{"compound": "In2O3", "space_group": "C2/m, no. 12", "method": "PBEsol", "average volume per atom [Å³ per atom]": 12.3, "measured": "In2O3 (R-3c): volume = 12.61 Å³/atom (diffraction)"}
{"compound": "SSe", "space_group": "P1, no. 1", "system": "under 6 GPa pressure", "method": "rev-vdW-DF2", "remark": "doubtful: it relaxed to a cell whose proportions differ from the given one's by over 8%", "average volume per atom [Å³ per atom]": 20.0}
{"compound": "AgAsI6Li2", "space_group": "R-3, no. 148", "system": "under 4 GPa pressure", "method": "HSE06", "average volume per atom [Å³ per atom]": 27.8}
{"compound": "MgPtRh6", "space_group": "C2/m, no. 12", "method": "PBEsol", "average volume per atom [Å³ per atom]": 13.9}
{"compound": "AuO2Rb", "space_group": "Cmcm, no. 63", "method": "PBEsol", "average volume per atom [Å³ per atom]": 21.7, "measured": "volume = 20.89 Å³/atom (diffraction)"}
{"compound": "Ga4Mn3PdY2", "space_group": "P-4m2, no. 115", "method": "HSE06", "average volume per atom [Å³ per atom]": 19.3}
{"compound": "MoRu2", "space_group": "C2/m, no. 12", "system": "under uniaxial strain of +1% in the [100] direction", "method": "r2SCAN", "average volume per atom [Å³ per atom]": 14.3}
{"compound": "MgCu3S2TeSe", "space_group": "Pm", "method": "PET-OMat-S (machine-learned potential)", "average volume per atom [Å³ per atom]": 21.5}
{"compound": "cubic SrTiO3", "space_group": "Pm-3m", "system": "+1.2% biaxial strain in the (111) plane", "method": "PBEsol", "average volume per atom [Å³ per atom]": 12.0, "measured": "unstrained SrTiO3 (Pm-3m): volume = 11.85 Å³/atom (diffraction)"}
{"compound": "H16Na2O12S", "space_group": "P-1, no. 2", "system": "+2.25% (001) biaxial strain", "method": "r2SCAN+D3(BJ)", "average volume per atom [Å³ per atom]": 8.5, "measured": "unstrained H16Na2O12S (P-1): volume = 8.45 Å³/atom (293 K, diffraction)"}
{"compound": "HHfITe", "space_group": "R3m, no. 160", "method": "HSE06+D3", "average volume per atom [Å³ per atom]": 22.4}
{"compound": "Ca2RuO4", "space_group": "Cmce", "system": "at 16 GPa", "method": "PBEsol", "remark": "doubtful", "average volume per atom [Å³ per atom]": 11.2, "measured": "Ca2RuO4 (Pbca) at ambient pressure: volume = 12.69 Å³/atom (diffraction)"}
{"compound": "Fe6Ga6Mn", "space_group": "Immm, no. 71", "method": "PBEsol", "average volume per atom [Å³ per atom]": 13.3}
{"compound": "Li2YLuS4", "space_group": "I-4m2", "method": "r2SCAN-L", "average volume per atom [Å³ per atom]": 19.7}
{"compound": "urea (CH4N2O)", "system": "under 4 GPa pressure", "method": "CHGNet 0.3.0+D3(BJ) (machine-learned potential)", "average volume per atom [Å³ per atom]": 7.6, "measured": "CH4N2O (P-421m) at ambient pressure: volume = 9.07 Å³/atom (12 K, diffraction)"}
{"compound": "HfPbS3", "space_group": "R3c, no. 161", "system": "-2.4% (0001) biaxial strain", "method": "PBEsol", "average volume per atom [Å³ per atom]": 22.9, "measured": "unstrained HfPbS3 (Pnma): volume = 23.40 Å³/atom (diffraction)"}
{"compound": "Si4AsN3O2", "space_group": "P1", "system": "P1 order with 46% unlike pairs", "method": "PBEsol", "average volume per atom [Å³ per atom]": 13.5}
{"compound": "Al2LaO6Sc", "space_group": "P-3m1, no. 164", "system": "under uniaxial strain of +0.5% in the [11-20] direction", "method": "r2SCAN", "average volume per atom [Å³ per atom]": 11.9}
{"compound": "Eu4S2Sn3Te5", "space_group": "Cm, no. 8", "method": "MACE-MPA-0 (machine-learned potential)", "average volume per atom [Å³ per atom]": 32.0}
{"compound": "BiIn2Te4Y", "space_group": "P2/m, no. 10", "method": "PBEsol", "average volume per atom [Å³ per atom]": 32.3}
{"compound": "AuRh7", "space_group": "Fm-3m", "method": "HSE06", "average volume per atom [Å³ per atom]": 14.0}
{"compound": "CrMoRu6", "space_group": "P-6m2, no. 187", "system": "under uniaxial strain of +3% in the [11-20] direction", "method": "HSE06", "average volume per atom [Å³ per atom]": 13.4}
{"compound": "LiNiY", "space_group": "Pmma, no. 51", "method": "MACE-MPA-0 (machine-learned potential)", "remark": "doubtful: it relaxed to a cell whose proportions differ from the given one's by over 8%", "average volume per atom [Å³ per atom]": 21.7}
{"compound": "HfNi2Sb", "space_group": "Fm-3m, no. 225", "method": "LDA", "average volume per atom [Å³ per atom]": 14.6}